| Compound | Space group | System | Functional | Remark | Cell volume per atom [Å3/atom] | expt. |
|---|---|---|---|---|---|---|
| alpha-quartz SiO₂ | - | (0001) biaxial strain, ε = -0.5% | non-SCC DFTB (tight binding) | - | 12.2 | unstrained SiO2 (P3121): volume 12.56 Å³/atom (diffraction) |
| CuNiP | P6̄2m | - | SevenNet-l3i5 (machine-learned potential) | doubtful: it relaxed to a cell whose proportions differ from the given one's by over 8% | 11.7 | - |